Calculated properties

BaNb₂O₆ (space group Pbam) by GGA-PBEsol -> average volume per atom 13.7 Å³/atom [experimental value: BaNb2O6 (P21/c): volume = 13.86 Å³/atom (diffraction)]
LiO (space group P4₂/mnm) by r²SCAN -> average volume per atom 9.6 Å³/atom [experimental value: LiO (P63/mmc): volume = 8.47 Å³/atom (diffraction)]
GeCd₂Zn₃O₆ (space group R3) by LDA -> average volume per atom 13.1 Å³/atom
AgMn₂InTe₄ (space group I-42m), +1.5% equibiaxial strain in (001) by GGA-PBEsol -> average volume per atom 31.0 Å³/atom
Pd (space group Fm-3m), +1.6% uniaxial strain parallel to [111] by BLYP -> average volume per atom 16.4 Å³/atom [experimental value: unstrained Pd (Fm-3m): volume = 14.71 Å³/atom (diffraction)]
AlScN2 (space group C2/m), -1.5% biaxial strain in the (100) plane by r2SCAN-L -> average volume per atom 9.7 Å³/atom
MgZn₄SeTe₄ (space group Imm2) by r2SCAN+D3(BJ) -> average volume per atom 27.8 Å³/atom
LaFeMnSi2 (space group I-4m2) by r²SCAN (remark: doubtful) -> average volume per atom 17.5 Å³/atom